Calculated properties

PdSbSe in P213 (element: Sb) was studied in r2SCAN with spin-orbit coupling, where its main component Vzz of the antimony EFG tensor equals 26.10 10²¹ V/m², its ηQ(Sb) equals 0.00, its antimony-121 quadrupolar coupling constant CQ equals 342.7 MHz and its ¹²¹Sb NQR frequency ν2 (±3/2 ↔ ±5/2) equals 102.8 MHz.
Sc3SiSe2 in C2/c was studied in r2SCAN with the coupling to phonons, where its γ (r2SCAN, with SOC correction if any) equals 5.55 mJ/(mol K²).
hexagonal YGaO3 in P63cm was studied in HSE06, where its calculated bandgap equals 4.79 eV.
Within r2SCAN, MgPt3Ga3 in Ia-3d is found to have a net magnetic moment μ of 0.00 μB per atom.
Sm3ZnO in Cmcm was studied in r2SCAN, where its volume equals 22.3 Å^3/atom.
anti-K2NiF4-type Sr4Sb2O was studied in HSE06, where its calculated minimum direct band gap equals 1.69 eV.
The (116) surface of Sc2GaSn3 in I41/amd was studied in r2SCAN, where its γ_surf equals 0.87 J/m^2.
strontium dialuminate in C2/c was studied in r2SCAN, where its maximum directional lattice thermal conductivity at 300 K from the Boltzmann transport equation with r2SCAN equals 10.95 W/m-K.
Within r2SCAN, SrPdCu in Imma is found to have a ρ_calc of 7.33 g/cm3, an energy relative to competing phases of 50 meV/atom and a density of states at the Fermi level of 0.25 per eV per atom.
CuHg2AlS4 in I-4 was studied in HSEsol, where its heat of formation equals -0.63 eV/atom.
Bi2ScS4Br in Pnma was studied in r2SCAN+rVV10, where its volume equals 25.5 Å^3/atom.
La2GaTe in Cmcm (temperature: 300, mass of: Te, mass: 64.0) was studied in Boltzmann equation in r2SCAN+rVV10, with Te's mass set to 64 (remark: without scattering by electrons or spins; metallic, and in good metals electrons carry most of the heat; the lattice part leaves out scattering by electrons, so may be too high), where its phonon thermal conductivity along the b axis at T = 300 K from r²SCAN Boltzmann transport calculations with the mass of one atomic species modified equals 2.47 W/m-K and its κL along c at 300 K (r2SCAN BTE, mass of one atomic species changed) equals 5.60 W/m-K.
Ag3In2GaSe6 in C2 was studied in r2SCAN, where its lattice contribution to the thermal conductivity along a at 300 K (Boltzmann transport, r2SCAN functional) equals 0.66 W/m-K, its κL along b at 300 K (r2SCAN, phonon BTE) equals 0.57 W/m-K, its κL,c(300 K) from DFT (r2SCAN) + phonon BTE equals 0.70 W/m-K, its thermal-conductivity-weighted median phonon mean free path at 300 K from r2SCAN BTE calculations equals 19.1 nm, its mean κ_lat at 300 K with no phonon–isotope scattering (r2SCAN phonon BTE) equals 0.65 W/m-K and its r2SCAN BTE 4ph share of heat-carrying phonon scattering at T = 300 K equals 30.2 %.
Within r2SCAN, SrCa2P2 in P-3m1 is found to have a maximum directional lattice thermal conductivity at 300 K from the Boltzmann transport equation with r2SCAN of 4.50 W/m-K.
Within HSE06, with r2SCAN's spin-orbit correction, ordered Hg0.5Cd0.5S in P3m1 is found to have a calculated absorber energy bandgap (Eg) in the photodiode of 1.15 eV.
Within HSEsol, ordered InTe0.5Se0.5 in R3m is found to have a heat of formation of -0.51 eV/atom.
Within r2SCAN with the gap of HSE06, with independent particles, LaAuO3 in Pbcm is found to have a largest principal refractive index in the long-wavelength limit of 2.36 and a WDD single-effective-oscillator energy Eo of 7.0 eV.
Within r2SCAN+rVV10, Th6PtC4 in C2/m is found to have a heat of formation of -0.45 eV/atom.
Within BSE on r2SCAN, Sr2LuBiO6 in P21/c is found to have a X-ray linear dichroism (XLD) at the oxygen K edge of 4.41 Mb and a BSE core-exciton binding energy of the first O K-edge peak of 1.6 eV.
Within r2SCAN, Y2Zr2N3 in C2/m is found to have a relative width of the superconducting gap distribution on the Fermi surface in r2SCAN, with any spin-orbit coupling correction of 177 %, a defect-free London length λL calculated with r2SCAN, including the spin-orbit correction if any of 85 nm, a ξ0 (clean limit, r2SCAN + any SOC correction) of 897 nm, an electron–phonon coupling constant times mean square phonon energy (r2SCAN, including any spin–orbit correction) of 503 meV² and an Allen–Dynes logarithmic average frequency of 29.1 meV.
Within r2SCAN, intrinsic part, bands filled at 300 K, TaNiSi in Pnma is found to have a r2SCAN spin Hall conductivity with spin polarization parallel to the spin current of 120 ħ/e S/cm and a r2SCAN SHC of -317 ħ/e S/cm.
Within r2SCAN+rVV10, a (40-1) slab of Y2Bi2O in C2/m is found to have a γ_surf of 0.81 J/m^2.
Within HSEsol, ordered Mg0.5Hg0.5Se in Pmn21 is found to have a heat of formation of -0.86 eV/atom.
SrBi3O6 in R-3 was studied in r2SCAN+rVV10, where its spectral bandwidth of optical hyperbolicity equals 0.96 eV, its chroma C* equals 3, its lightness L* equals 49, its a* (CIE 1976 L*a*b*) equals 2, its CIE 1976 colour parameter b* equals 2 and its solar absorptance of a flat surface equals 77 %.
Within r2SCAN, stannite copper zinc tin selenide is found to have a heat of formation of -0.47 eV/atom. In the lab, Cu2ZnSnSe4 (I-4) shows a formation enthalpy of -392 kJ/mol, or -0.5079 eV/atom (calorimetry of direct synthesis from the elements).
Within HSE06, nickel(II) selenate in Cmcm is found to have a Λ at κ_cum/κL = 0.5 (HSE06 phonon BTE, 300 K) of 27.7 nm and a fractional four-phonon scattering rate Γ4/Γ_tot of heat-carrying phonons at 300 K from the HSE06 Boltzmann transport equation (BTE) of 5.2 %.
Within r2SCAN, Cs2NaInF6 in Fm-3m is found to have an electronic part of the relative permittivity at the r²SCAN level of 2.27.
Na3Ba2Cu2 in R-3m was studied in rev-vdW-DF2, where its heat of formation equals -0.03 eV/atom.
WRh2Zn in P4/mmm was studied in r2SCAN, where its heat of formation equals -0.35 eV/atom.
δ-Lu6UO12 was studied in HSE06, where its volume equals 13.4 Å^3/atom.
Sc6TcBi2 in P-62m was studied in r2SCAN, where its ρ_calc equals 6.21 g/cm3, its energy relative to competing phases equals -46 meV/atom, its cohesive energy equals 4.44 eV/atom and its density of states at the Fermi level equals 0.47 per eV per atom.
Within r2SCAN, a (010) slab of CsTaB2O6 in Pmn21 is found to have an ionization potential of 6.09 eV.